With r2SCAN+U, we obtain for huntite-type TbFe3B4O12 (remark: has imaginary modes) a most negative phonon frequency of -45 1/cm, an upper limit of the phonon spectrum of 1412 1/cm and a highest Γ-point LO phonon wavenumber of 1401 1/cm.
With HSE06 + SOC, we obtain for Sr2CaAs2 in Ibam a Seebeck coefficient S (undoped, DOS scattering, 900 K) of -875 μV/K.
Calculations on InNi2Zr2Sb in I-42d, tetragonal with DFT (r2SCAN) yield a high-frequency dielectric constant of 20.9, an ionic contribution to the dielectric constant of 5.68, an optical refractive index of 4.57, a n_max − n_min of 0.018, a below-gap reflectance of 0.411 and an electronic polarisability of 23.7 Å³ per formula unit.
With DFT (r2SCAN), we obtain for BeCdSi2P4 in I-4 (remark: signs depend on the cell's orientation) an electro-optical coefficient r63 of 2.21 pm/V, an electro-optical coefficient r41 of 2.16 pm/V, an electro-optical coefficient r51 of 0.13 pm/V and an electro-optical coefficient r13 of 0.10 pm/V.
With hybrid DFT (HSE06), we obtain for MnNaP in P4/nmm, tetragonal a high-frequency dielectric constant of 7.29, an optical refractive index of 2.70, a n_max − n_min of 0.447, a below-gap reflectance of 0.211 and an electronic polarisability of 9.07 Å³ per formula unit.
Calculations on AlScTeO6 in P-31c, trigonal with DFT (r2SCAN) yield an average self-force constant of Sc of 199 N/m, an average self-force constant of Al of 325 N/m, an average self-force constant of Te of 804 N/m and an average self-force constant of O of 258 N/m.
With r2SCAN+rVV10, we obtain for C12H6Li2O4 in P21/c, monoclinic (remark: without LO-TO splitting) a maximum zone-center phonon frequency (no LO-TO splitting) of 3208 1/cm.
Calculations on α-As with r2SCAN + SOC (remark: The undoped crystal's own electrons and holes change the coefficient by 10 μV/K or more up to 10²⁰ per cm³ at 300 K, up to 10²¹ at 600 K and up to 10²¹ at 900 K, and the second set's often at heavier doping and lower temperature too. Those values hang on the overlap, and on giving electrons and holes the same relaxation time. r2SCAN can close a real gap. HSE06 gives these bands no gap) yield an intrinsic carrier concentration ni at T = 300 K of 3e+20 cm⁻³, an intrinsic carrier concentration ni at T = 600 K of 3.2e+20 cm⁻³ and an intrinsic carrier concentration ni at T = 900 K of 3.7e+20 cm⁻³.
With r2SCAN+U, we obtain for FeCuBaF7 in Cc, monoclinic a r.m.s. amplitude of vibration of iron parallel to the a axis at 298 K of 0.083 Å, a Fe rms displacement from equilibrium along b, ⟨u_b²⟩^(1/2), at 298 K of 0.087 Å, a root-mean-square displacement of iron along the c axis at 298 K of 0.086 Å, a r.m.s. amplitude of vibration of fluorine parallel to the a axis at 298 K of 0.117 Å, a F rms displacement from equilibrium along b, ⟨u_b²⟩^(1/2), at 298 K of 0.117 Å and a root-mean-square displacement of fluorine along the c axis at 298 K of 0.123 Å.
With r2SCAN+U and HSE06, we obtain for TiMnSr2O5 in Ima2, orthorhombic an elastic tensor component C44 of 64.8 GPa, an elastic tensor component C55 of 63.1 GPa and an elastic tensor component C66 of 67.6 GPa.
With r2SCAN and r2SCAN+rVV10, we obtain for BiTlTe2 in R-3m, rhombohedral an ωLO,max of 130 1/cm.
Calculations on ZnEuAsF in P4/nmm, tetragonal with DFT (r2SCAN) yield an average self-force constant of Eu of 92 N/m, an average self-force constant of Zn of 75 N/m, an average self-force constant of As of 111 N/m and an average self-force constant of F of 70 N/m.
In experiments on CdTl4I6 (P4/mnc), the volume is 37.16 Å³/atom (293 K, diffraction). With r2SCAN+rVV10, we obtain for CdTl4I6 in P4/mnc, tetragonal an atomic volume of 36.5 Å³/atom.
With r2SCAN + SOC, we obtain for In2Ca3P4 in Pnnm, orthorhombic an intrinsic a-axis conductivity normalised by the relaxation time τ at 600 K of 6.9e-05 ×10¹⁸ per Ω m s, an intrinsic a-axis conductivity normalised by the relaxation time τ at 900 K of 0.0046 ×10¹⁸ per Ω m s, an intrinsic σ/τ along b at 600 K of 2.5e-05 ×10¹⁸ per Ω m s, an intrinsic σ/τ along b at 900 K of 0.0018 ×10¹⁸ per Ω m s, an intrinsic σ/τ along c at 600 K of 0.00011 ×10¹⁸ per Ω m s and an intrinsic σ/τ along c at 900 K of 0.0092 ×10¹⁸ per Ω m s.
Calculations on Eu2H3Br in P-3m1, trigonal with DFT (r2SCAN) yield a formation energy of -1.12 eV atom⁻¹.
Calculations on Ga4BaSe7 in Pc, monoclinic with r2SCAN+rVV10 and r2SCAN yield a frequency of the strongest IR mode of 215 1/cm, an infrared intensity IIR of the strongest IR-active phonon of 297 km/mol, a total IR intensity of 2210 km/mol and an ωLO,max of 299 1/cm.
When AlYO3 (Pnma) is measured, the static permittivity is 15.7 (at microwave frequency). Calculations on YAP (AlYO3) with DFT (r2SCAN) yield an ε(0) of 16.8.
With DFT (r2SCAN), we obtain for Li4Ta3NbO12 in R3 (at 300 K) a 3rd-order/2nd-order force ratio in percent for thermal displacements with classical statistics of 15, a % of heat-carrying phonon scattering from 4ph processes of 6 and a percentage contribution of tunneling to thermal conductivity of 13.
Calculations on hole-type charge carriers in Sr3LiSbO6 in R-3c, rhombohedral with HSE06 + SOC yield a maximum PF/τ at 300 K of 15 ×10¹⁰ W/(m K² s), a maximum PF/τ at 600 K of 26 ×10¹⁰ W/(m K² s) and a maximum PF/τ at 900 K of 29 ×10¹⁰ W/(m K² s).
Calculations on InPt2Ti2Sb in I-42d, tetragonal with DFT (r2SCAN) yield a root-mean-square displacement of titanium along the c axis at 298 K of 0.069 Å, a u_rms of Ti perpendicular to c at 298 K of 0.069 Å, a root-mean-square displacement of platinum along the c axis at 298 K of 0.068 Å, a u_rms of Pt perpendicular to c at 298 K of 0.068 Å, a root-mean-square displacement of indium along the c axis at 298 K of 0.072 Å and a u_rms of In perpendicular to c at 298 K of 0.073 Å.
With HSE06 + SOC, we obtain for electrons in Cs2Te3 in Cmc21 a maximum PF/τ at 300 K of 6.1 ×10¹⁰ W/(m K² s), a maximum PF/τ at 600 K of 15 ×10¹⁰ W/(m K² s) and a maximum PF/τ at 900 K of 24 ×10¹⁰ W/(m K² s).
Calculations on Sn12SrNa10 in I-43m, cubic with DFT (r2SCAN) yield a per-axis rms displacement of Na atoms from equilibrium at 0 K of 0.084 Å, a per-axis rms displacement of Sr atoms from equilibrium at 0 K of 0.042 Å and a per-axis rms displacement of Sn atoms from equilibrium at 0 K of 0.047 Å.
Calculations on CaMnGeO4 in Pnma (at 300 K) with r2SCAN+U yield a median mean free path of heat carriers of 45 nm, a median vg (heat carriers) of 3.1 km/s and a median relaxation time τ of the heat carriers of 12 ps.
With DFT (r2SCAN), we obtain for V2Zn4O9 in P21, monoclinic an elastic tensor component C11 of 156 GPa, an elastic tensor component C12 of 83.0 GPa, an elastic tensor component C13 of 92.9 GPa, an elastic tensor component C22 of 155 GPa, an elastic tensor component C23 of 88.3 GPa and an elastic tensor component C33 of 180 GPa.
Calculations on Au2SbS2 in C2/m, monoclinic with HSE06 + SOC yield an undoped conductivity σ divided by scattering time τ at 600 K of 0.00012 ×10¹⁸ per Ω m s and an undoped conductivity σ divided by scattering time τ at 900 K of 0.010 ×10¹⁸ per Ω m s.
Calculations on hole-type charge carriers in beta-Si3N4 in P63/m, hexagonal with r2SCAN + SOC yield a Seebeck coefficient at 900 K and a carrier concentration of 1e+18 cm⁻³ of 726 μV/K, a Seebeck coefficient at 900 K and a carrier concentration of 1e+19 cm⁻³ of 528 μV/K, a Seebeck coefficient at 900 K and a carrier concentration of 1e+20 cm⁻³ of 332 μV/K and a Seebeck coefficient at 900 K and a carrier concentration of 1e+21 cm⁻³ of 160 μV/K.
Calculations on ZnGaAlTe4 in I-4 (at 300 K) with r2SCAN+rVV10 yield an upper cut-off frequency enclosing 50% of the integrated spectral thermal conductivity κ(ω) of 34 1/cm and an upper cut-off frequency enclosing 90% of the integrated spectral thermal conductivity κ(ω) of 72 1/cm.
Calculations on PdP2S6 in C2, monoclinic with DFT (r2SCAN) yield a powder SHG coefficient of 135 pm/V, a maximum second-order NLO coefficient d for co-polarized fundamental and SH waves of 202 pm/V and a nonlinear optical Miller delta δM of 0.137 pm/V.
Calculations on holes in In4Se3S in P63mc with r2SCAN + SOC (remark: The undoped crystal's own electrons and holes change the coefficient by 10 μV/K or more up to 10¹⁸ per cm³ at 900 K, and the second set's often at heavier doping and lower temperature too. Those values hang on the gap, and on giving electrons and holes the same relaxation time. r2SCAN usually makes a gap too narrow. HSE06 gives these bands a gap of 1.25 eV) yield a Seebeck coefficient at 900 K and a carrier concentration of 1e+18 cm⁻³ of 565 μV/K, a Seebeck coefficient at 900 K and a carrier concentration of 1e+19 cm⁻³ of 387 μV/K, a Seebeck coefficient at 900 K and a carrier concentration of 1e+20 cm⁻³ of 193 μV/K and a Seebeck coefficient at 900 K and a carrier concentration of 1e+21 cm⁻³ of 48 μV/K.
With r2SCAN + SOC, we obtain for holes in Zn2Ge2AsP3 in C2 a Seebeck coefficient at 900 K and a carrier concentration of 1e+18 cm⁻³ of 660 μV/K, a Seebeck coefficient at 900 K and a carrier concentration of 1e+19 cm⁻³ of 464 μV/K, a Seebeck coefficient at 900 K and a carrier concentration of 1e+20 cm⁻³ of 274 μV/K and a Seebeck coefficient at 900 K and a carrier concentration of 1e+21 cm⁻³ of 115 μV/K.
With DFT (r2SCAN), we obtain for β-Ge3N4 in P63/m, hexagonal an explicit (electron-phonon) part of the temperature derivative of the energy gap at 300 K of -0.59 meV/K, a constant-volume zero-point band-gap renormalisation of -358 meV and an explicit electron-phonon contribution to the Eg shift at 300 K (zero-point plus thermal) of -456 meV.
Calculations on Ti4Ba2O9F2 in C2/m, monoclinic (for T = 300 K) with DFT (r2SCAN) yield a 3rd-order/2nd-order force ratio in percent for thermal displacements with classical statistics of 14, a % of heat-carrying phonon scattering from 4ph processes of 7 and a percentage contribution of tunneling to thermal conductivity of 18.